r2SCAN run on MoTi2In (P4/mmm) finished: ab-plane electron-phonon resistivity at 300 K = 35.37 μΩ cm, c-axis electron-phonon resistivity at 300 K = 41.62 μΩ cm, electron-phonon coupling constant λ = 0.531, mean free path l_e of conduction electrons at 300 K = 4.833 nm
HSE06 run on orthorhombic tridymite (silicon(IV) oxide) (C222_1), (100)-plane biaxial strain: +1% finished: volume per atom = 15.9 Å³/atom; vs measured: unstrained SiO2 (C2221): volume 15.08 Å³/atom (diffraction)
PBEsol run on TiYB4 (Pmma), m/n superlattice, m = 2, n = 2 finished: density of electronic states g(E) within roughly 0.4 eV on either side of the Fermi level = 0.261 states/eV per atom, Hill shear modulus = 184.9 GPa, polycrystalline Young's modulus (Hill) = 427.0 GPa, VRH Poisson's ratio = 0.154, longitudinal sound velocity v_l (polycrystalline) = 9.592 km s⁻¹, aggregate shear-wave velocity V_S = 6.131 km s⁻¹
r2SCAN0 run on half-Heusler yttrium platinum antimonide, ε_[111] = -0.75%, uniaxial finished: computed bandgap = 1.54 eV; vs measured: unstrained YPtSb (F-43m): band gap 0.16 eV (high-temperature resistivity)
LDA run on anhydrite (CaSO4) (Cmcm), +1.6% uniaxial strain along [100], other dimensions held finished: strain-induced change in total energy = 1.473 meV atom⁻¹, uniaxial stress (tension positive) = 2.296 GPa
r2SCAN-L run on WNiCu2 (P4mm) finished: density of electronic states g(E) within roughly 0.2 eV on either side of the Fermi level = 0.638 states/eV per atom, average Fermi velocity = 4.033 10⁵ m/s
PET-OMat-S (machine-learned potential) run on ordered MgMnSe0.5Te1.5 (P-4m2) (remark: not the ground state) finished: Hill shear modulus = 10.97 GPa, polycrystalline Young's modulus (Hill) = 30.06 GPa, C11 = 58.12 GPa, C12 = 23.57 GPa, C13 = 34.94 GPa, C33 = 44.08 GPa
HSE06 run on half-Heusler RuNbSb (F-43m) finished: formation energy per atom = -0.67 eV/atom